crystal	symmetry	system	functional	remark	result	experimental value
LaTlSeTe	R3m	-	M06-HF	-	calculated widest gap near the Fermi level 6.388 eV; calculated gap between filled and empty levels 6.388 eV	-
TlFeF6	R-3	-	PBE0	-	calculated widest gap near the Fermi level 4.894 eV; calculated gap between filled and empty levels 4.894 eV; largest spin moment on one atom 4.359 μB	-
AlBN2	R3m	-	r2SCAN+D4	-	calculated widest gap near the Fermi level 3.781 eV; calculated gap between filled and empty levels 3.781 eV	-
cesium beryllium bromide (CsBeBr3)	C2/m	Te_Br (5-fold site), site fraction 1/24	HSE	-	calculated widest gap near the Fermi level 2.868 eV; calculated gap between filled and empty levels 1.496 eV; net spin moment of the cell 1 μB	-
indium yttrium aluminum nitride (InYAl2N4)	P3m1	neutral V_Y, +3% biaxial strain in the (0001) plane of the ordered structure, 32-atom supercell	OFR2	doubtful	calculated widest gap near the Fermi level 0.224 eV	-
indium gallium phosphide (In5Ga3P8)	R3m	Al_Ga (site 1 of 3), doped with 16.7% aluminum	CAM-B3LYP	doubtful: differences from other cells or methods may come from unequal k-meshes, smearings or other settings	calculated widest gap near the Fermi level 4.054 eV; calculated gap between filled and empty levels 4.054 eV	-
Sr2AlO3H	I4mm	Cd_Al, site fraction 1/9	DFT-LDA	-	calculated widest gap near the Fermi level 3.734 eV; calculated gap between filled and empty levels 0.000 eV	-
Al6NP4As	Pm	neutral V_Al (site 2 of 6), cell size N_atoms = 24	mBJ	-	calculated widest gap near the Fermi level 0.786 eV; calculated gap between filled and empty levels 0.000 eV	-
cadmium manganese bromide (CdMn2Br6)	-	two-dimensional structure	HISS	-	calculated widest gap near the Fermi level 4.949 eV; calculated gap between filled and empty levels 4.949 eV; largest spin moment on one atom 4.710 μB	-
magnesium cadmium zinc sulfide (MgCd2ZnS4)	R3m	-	HSE	-	calculated widest gap near the Fermi level 2.571 eV; calculated gap between filled and empty levels 2.571 eV	-
β-Ba2TiO4	-	Lu_Ti, site fraction 1/4	r²SCAN	-	calculated widest gap near the Fermi level 3.270 eV; calculated gap between filled and empty levels 0.880 eV	-
cotunnite HfO2	-	-	HSE	-	calculated widest gap near the Fermi level 4.909 eV; calculated gap between filled and empty levels 4.909 eV	HfO2 (phase not stated): band gap 5.9 eV
Sc3VO6	R-3	-	r²SCAN	-	calculated widest gap near the Fermi level 2.425 eV; calculated gap between filled and empty levels 0.723 eV	-
GaAl3P3As	Cm	neutral Cu_i, cell size N_atoms = 32	r²SCAN	-	calculated widest gap near the Fermi level 1.620 eV; calculated gap between filled and empty levels 0.000 eV	-
Cd3Hg2Te5	Cm	neutral Cd interstitial, 30-atom cell	HSE	-	calculated widest gap near the Fermi level 0.680 eV; calculated gap between filled and empty levels 0.680 eV	-
CaSnO3	R-3	Mg substituting for Ca, 1 in 14	vdW-DF-cx	-	calculated widest gap near the Fermi level 3.057 eV; calculated gap between filled and empty levels 3.057 eV	undoped CaSnO3 (R-3): band gap 4.4 eV (powder, optical absorption)
nickel vanadium oxide (Ni3V2O8)	Cmce	Ti_V, site fraction 1/4	HISS	-	calculated widest gap near the Fermi level 2.676 eV; calculated gap between filled and empty levels 0.601 eV; net spin moment of the cell 11 μB; largest spin moment on one atom 1.746 μB	undoped Ni3V2O8 (Kagome staircase, Cmce): band gap 2.29 eV (single crystal, 300 K, optical absorption)
cesium rhenium selenide (Cs4Re6Se13)	C2/c	W_Re (site 2 of 3), site fraction 1/12	GGA-PBEsol	-	calculated widest gap near the Fermi level 1.008 eV; calculated gap between filled and empty levels 0.000 eV	-
Ga8P3As4Sb	Pm	neutral P_As (site 3 of 4), cell size N_atoms = 32	DD-r2SCANH	-	calculated widest gap near the Fermi level 1.179 eV; calculated gap between filled and empty levels 1.179 eV	-
strontium platinum hydride (Sr2PtH4)	I4/mmm	neutral V_H (12-fold site), cell size N_atoms = 35	DFT-LDA	-	calculated widest gap near the Fermi level 1.054 eV; calculated gap between filled and empty levels 0.000 eV	-
BaVO3Cl	Pnma	Se substituting for Cl, 1 in 8	DSH	-	calculated widest gap near the Fermi level 2.983 eV; calculated gap between filled and empty levels 2.983 eV; net spin moment of the cell 1 μB; largest spin moment on one atom 0.728 μB	-
Mg4Al2Ta2SeN7	P1	long dopant–dopant distance	HSE	-	calculated widest gap near the Fermi level 2.741 eV; calculated gap between filled and empty levels 1.085 eV	-
HgGaTeI	-	two-dimensional structure	r²SCAN	-	calculated widest gap near the Fermi level 1.932 eV; calculated gap between filled and empty levels 1.932 eV	-
barium calcium telluride (Ba3CaTe4)	Cmmm	neutral Ca_i, cell size N_atoms = 32	GGA-PBEsol	-	calculated widest gap near the Fermi level 1.364 eV; calculated gap between filled and empty levels 0.000 eV	-
Na2Li2SrP2	R-3m	Pb substituting for Li, 1 in 14	r²SCAN	-	calculated widest gap near the Fermi level 1.154 eV; calculated gap between filled and empty levels 0.000 eV	-
AuSbS2	P-1	-	GGA-PBEsol	-	calculated widest gap near the Fermi level 0.484 eV; calculated gap between filled and empty levels 0.484 eV	-
WMo3S4Se4	Imm2	As substituting for S (next to 2 Mo and 1 W), 25% As	rVV10	-	calculated widest gap near the Fermi level 0.588 eV; calculated gap between filled and empty levels 0.000 eV	-
Rb2PoCl6	I4/m	-	HSE	-	calculated widest gap near the Fermi level 4.240 eV; calculated gap between filled and empty levels 4.240 eV	-
MgZn3Si2O8	Imm2	neutral Si-on-Zn antisite (4-fold site), 28-atom cell	DD-r2SCANH	doubtful	calculated widest gap near the Fermi level 3.100 eV	-
Ga2Al2PAs3	Pmm2	-	vdW-DF-C09	-	calculated widest gap near the Fermi level 1.238 eV; calculated gap between filled and empty levels 1.238 eV	-
Ca4LaB3O10	Cm	-	HSE	-	calculated widest gap near the Fermi level 6.011 eV; calculated gap between filled and empty levels 6.011 eV	-
Pb4Cd3S5Te2	P1	neutral V_Pb (site 1 of 4), cell size N_atoms = 28	HSE	-	calculated widest gap near the Fermi level 1.234 eV; calculated gap between filled and empty levels 0.000 eV	-